At the hybrid DFT (HSE06) level, ordered Sn0.125Ge0.875 (space group I-42m) shows a theoretical band gap of 0.00 eV. In experiments on Sn0.125Ge0.875 (alloy, Fd-3m), the band gap is 0.44 eV (film, 295 K, micro-photoluminescence peak of the direct band-edge emission). At the DD-RSH-CAM level, ordered In0.5Sc0.5N (space group I-42d) (keeping the InGaN2 lattice) shows a theoretical band gap of 3.59 eV. At the hybrid DFT (HSE06) level, S3Sb2 (space group P21/m) shows a theoretical band gap of 1.33 eV. When S3Sb2 (orthorhombic, Pnma) is measured, the band gap is 1.7 eV (300 K). At the DD-r2SCANH level, LuO3Sb (space group R3m) shows a theoretical band gap of 5.75 eV. At the BEEF-vdW level, AgAl3 (space group Pmmm) shows a theoretical band gap of 0.00 eV. At the M06-SX level, B2Al2PAs3 (space group Cm) shows a theoretical band gap of 1.08 eV. At the DFT (r2SCAN) level, KLaSSe2Sr (space group Cmcm) shows a theoretical band gap of 2.53 eV. At the HISS level, β-MoB (space group Cmcm) shows a theoretical band gap of 0.00 eV. In the lab, MoB (Cmcm) shows a band gap of 0 eV (β, metallic, no gap). According to AM05, Hf2ZrCo3Zn3In3 (space group Imm2) has a theoretical band gap of 0.00 eV. At the sX-LDA level, InPd3 (space group Pm-3m) shows a theoretical band gap of 0.00 eV. At the rev-vdW-DF2 level, AlBaGaSe4 (space group P4/nbm) shows a theoretical band gap of 1.72 eV. According to HISS+SOC, ordered Mg0.5Zn1.5Ag (space group P6/mmm) (keeping the MgPd2Zn3 lattice) has a theoretical band gap of 0.00 eV. According to DFT-PBEsol, wurtzite-stannite CdCu2Se4Si (+3% axial strain in the [010] direction) has a theoretical band gap of 0.34 eV. According to DFT-PBEsol, ordered ZrTe0.25S0.75 (space group Pmm2) has a theoretical band gap of 0.00 eV. According to hybrid DFT (HSE06), BaSr3O4 (space group Cmmm) has a theoretical band gap of 4.18 eV. At the TASK level, ordered Mg0.5Zn0.5S (space group I-42d) (at a pressure of 4 GPa) shows a theoretical band gap of 4.89 eV. At the HSEsol level, ordered In0.4Ga0.6Sb0.4As0.6 (space group Imm2) shows a theoretical band gap of 0.35 eV. At the hybrid DFT (HSE06) level, w-InN (ε = +3% along [1-100], all other strain components zero) shows a theoretical band gap of 0.54 eV. In the lab, unstrained InN (P63mc) shows a band gap of 0.7 eV (photoluminescence). According to DFT (r2SCAN), Ag2CaCd2 (space group I4/mmm) has a theoretical band gap of 0.00 eV. At the DFT (r2SCAN) level, Hg3S7Zn4 (space group I-4m2) shows a theoretical band gap of 1.07 eV. At the hybrid DFT (HSE06) level, tetragonal FOY (sheared by +4.5% between the [110] and [001] axes) shows a theoretical band gap of 6.64 eV. As measured, unstrained FOY (R-3m) has a band gap of 7.2 eV (powder). According to hybrid DFT (HSE06), BaGd2O3 (space group P-3m1) (remark: not the ground state) has a theoretical band gap of 0.00 eV. At the DFT-PBEsol level, KRbGeAs2 (space group Ima2) shows a theoretical band gap of 0.82 eV. According to DFT (r2SCAN), ordered In0.5Al0.5P (space group R3m) ((11-20) in-plane biaxial strain of +3%, no out-of-plane cell relaxation) has a theoretical band gap of 1.40 eV. Experimentally, In0.5Al0.5P (zincblende random alloy, F-43m) has a smallest direct gap of 2.6 eV (film, low-temperature optical absorption). At the HSEsol level, Al2BGa2P5 (space group R3m) (under biaxial strain of +0.5% in the (10-10) plane) shows a theoretical band gap of 1.58 eV. At the HISS level, Sc2Zn2Zr3 (space group R3m) shows a theoretical band gap of 0.00 eV. At the HSE06+D3 level, BNaO2 (space group C2/c) (keeping the AgBO2 lattice) shows a theoretical band gap of 5.55 eV. According to DFT (r2SCAN), Ga2B2P3Sb (space group R3m) has a theoretical band gap of 0.76 eV. At the DFT (LDA) level, CsRbNa4Cu2S4 (space group Cmmm) shows a theoretical band gap of 2.01 eV. At the LDA (VWN) level, CsLi2TeI (space group I4mm) shows a theoretical band gap of 2.69 eV. At the vdW-DF level, HfRh9V2 (space group P-3m1) (under biaxial strain of -0.8% in the (0001) plane) shows a theoretical band gap of 0.00 eV. According to DFT (r2SCAN), Cu2NiO4Si (space group P2/m) has a theoretical band gap of 1.66 eV.